DFT results

SevenNet-0 (machine-learned potential) predicts that Mg4 S5 Se3 Zn4 (R3m, #160) (biaxial ε∥ = -3%, (0001) plane) has a cell volume per atom of 22 Å3/atom. PET-OMAD-S (machine-learned potential) predicts that MgPb2TeO6 (Fm-3m) has a cell volume per atom of 13 Å3/atom. Experimentally, it has a volume of 12.72 Å³/atom (diffraction).